Simulation summary

Calculations on WSeTe (space group P3m1) with PBE+rVV10L yield a cell volume per atom of 23.1 Å³/atom. Calculations on TaWCSi (space group R3m) (-1% biaxial strain in the (0001) plane) with PET-MAD-S 1.6 (machine-learned potential) yield a cell volume per atom of 13.2 Å³/atom. With GFN1-xTB (tight binding), we obtain for the molybdenum tungsten sulfide Mo3WS8 (space group Imm2, orthorhombic) (-2% biaxial strain in the (010) plane) (remark: doubtful: it relaxed to a cell whose proportions differ from the given one's by over 8%) a cell volume per atom of 17.0 Å³/atom. Calculations on MnRuCo2Ni4 (space group Pmm2) with PET-OMat-S (machine-learned potential) yield a cell volume per atom of 11.5 Å³/atom. With GGA-PBE, we obtain for AgBaNaSe4Sn (space group C2, monoclinic) (at 1 GPa) a cell volume per atom of 29.0 Å³/atom. Calculations on LiMg2Pt (space group Fm-3m) (-1% biaxial strain in the (001) plane) with GGA-PBEsol yield a cell volume per atom of 16.0 Å³/atom. Calculations on Y3Ge6N11 (space group P4bm) with GGA-PBE yield a cell volume per atom of 14.0 Å³/atom. Calculations on WReSe4 (space group P-6m2) (at 6 GPa) with r2SCAN+rVV10 yield a cell volume per atom of 18.7 Å³/atom. With GGA-PBE, we obtain for F3La2N3Y2 (space group Pm, monoclinic) (+0.8% uniaxial strain along [001]) a cell volume per atom of 17.3 Å³/atom. With GGA-PBEsol, we obtain for the calcium strontium titanium oxide CaSrTi2O6 (space group Amm2, orthorhombic) a cell volume per atom of 11.7 Å³/atom. With AM05, we obtain for Mg3CdO4 (space group Pm-3m) (-1% biaxial strain in the (111) plane) a cell volume per atom of 10.5 Å³/atom. With SevenNet-0 (machine-learned potential), we obtain for the strontium tin molybdenum oxide SrSnMoO6 (space group P312, trigonal) a cell volume per atom of 15.0 Å³/atom. As measured, unstrained AlLaO3 (Pm-3m) has a volume of 11.11 Å³/atom (diffraction). Calculations on cubic perovskite AlLaO3 (-3% uniaxial strain along [111]) with DFT-LDA yield a cell volume per atom of 10.3 Å³/atom. With SevenNet-0 (machine-learned potential), we obtain for cubic CTi2 (-3% biaxial strain in the (001) plane) a cell volume per atom of 13.0 Å³/atom. With rev-vdW-DF2, we obtain for CoPSe3 (space group R-3, rhombohedral) a cell volume per atom of 19.8 Å³/atom. Calculations on BaBrI (space group F-43m, cubic) (at 4 GPa) with r²SCAN yield a cell volume per atom of 38.6 Å³/atom. When SiC (P3m1) is measured, the volume is 10.33 Å³/atom (diffraction). With rev-vdW-DF2, we obtain for 21R-SiC (space group R3m) a cell volume per atom of 10.4 Å³/atom. Calculations on intermetallic MnCoPt3Ni3 (space group P4mm, tetragonal) with GGA-PBEsol yield a cell volume per atom of 12.6 Å³/atom. Calculations on the indium gallium aluminum phosphide In3Ga2AlP6 (space group Cm, monoclinic) with PET-OMAD-S (machine-learned potential) yield a cell volume per atom of 22.7 Å³/atom. Calculations on the tantalum niobium oxide TaNbO5 (space group P2/m, monoclinic) with SevenNet-l3i5 (machine-learned potential) yield a cell volume per atom of 14.3 Å³/atom. Calculations on MnFePtPd (space group P4mm) with GGA-PBEsol (remark: not the ground state) yield a cell volume per atom of 13.9 Å³/atom. With DFT-LDA, we obtain for the titanium silicide TiSi (space group Cmmm, orthorhombic) a cell volume per atom of 13.8 Å³/atom. In experiments on BiScO3 (C2), the volume is 13.73 Å³/atom (diffraction). Calculations on the bismuth scandium oxide BiScO3 (space group R3m, rhombohedral) with r²SCAN yield a cell volume per atom of 14.8 Å³/atom. With PET-OMAD-S (machine-learned potential), we obtain for the barium hafnium zirconium oxide Ba3HfZr2O9 (space group Cmmm, orthorhombic) a cell volume per atom of 14.5 Å³/atom. Calculations on the silver gallium aluminum oxide Ag2GaAlO4 (space group P-6m2, hexagonal) with GGA-PBE yield a cell volume per atom of 12.0 Å³/atom. Calculations on the scandium gallium nitride ScGaN2 (space group R-3m, rhombohedral) (+1% biaxial strain in the (0001) plane) with PET-MAD-S 1.6 (machine-learned potential) yield a cell volume per atom of 10.5 Å³/atom. Calculations on the magnesium cadmium selenide MgCdSe2 (space group R3m, rhombohedral) (-1% biaxial strain in the (10-10) plane) with RPBE yield a cell volume per atom of 29.1 Å³/atom. With GGA-PBEsol, we obtain for the vanadium aluminum carbide V3AlC2 (space group P6_3/mmc, hexagonal) a cell volume per atom of 10.7 Å³/atom. With MACE-MPA-0 (machine-learned potential), we obtain for the zirconium titanium silicide ZrTiSi2 (space group Pmm2, orthorhombic) (at 10 GPa) (remark: doubtful: it relaxed to a cell whose proportions differ from the given one's by over 8%) a cell volume per atom of 14.8 Å³/atom. In the lab, TiO2 (P42/mnm) shows a volume of 10.41 Å³/atom (diffraction). With PET-OMAD-S (machine-learned potential), we obtain for the titanium oxide TiO2 (space group P6_222, hexagonal) a cell volume per atom of 19.6 Å³/atom. With SevenNet-0 (machine-learned potential), we obtain for HfZrO4 (space group P21212) a cell volume per atom of 12.7 Å³/atom. Calculations on wurtzite GeSi (space group P6_3mc, hexagonal) (-2.4% uniaxial strain along [0001]) with DFT-LDA yield a cell volume per atom of 20.2 Å³/atom.